Computed values

Compound & Space group & Case & Theory & Remark & Result & lab value \\
\hline
Ti$_{3}$Nb$_{2}$Ru$_{3}$ & Cmmm & strained +4.5% in shear between [010] and [100] & vdW-DF-cx & - & computed band gap 0.00 eV & - \\
beta-WO$_{3}$ & Pbcn & at 12 gigapascals & r2SCAN+SOC & - & volume 11.7 Å³/atom & WO3 (P21/c) at ambient pressure: volume 13.22 Å³/atom (diffraction) \\
Cs$_{2}$SiH$_{6}$ & Fm$\bar{3}$m & -2% [001] uniaxial strain & DFT (PBEsol) & - & volume 15.9 Å³/atom & - \\
Mo2CrNiN & P4/mmm & - & MACE-MPA-0 (machine-learned potential) & - & formation energy -0.13 eV/atom & - \\
LaCoGa6 & P4/mmm & - & rev-vdW-DF2 & - & formation energy -0.43 eV/atom & - \\
Ta$_{5}$VCo$_{10}$ & Immm & +3% (001) biaxial strain, out-of-plane dimension fixed & hybrid DFT (HSE06) & - & computed band gap 0.00 eV & - \\
FeBr2 & C2/m & - & r2SCAN+rVV10 & not the ground state & volume 25.0 Å³/atom & FeBr2 (P-3m1): volume 25.63 Å³/atom (293 K, diffraction) \\
BaGa$_{2}$B$_{2}$O$_{7}$ & Cmcm & - & DFT (PBEsol) & - & volume 12.3 Å³/atom & volume 12.36 Å³/atom (diffraction) \\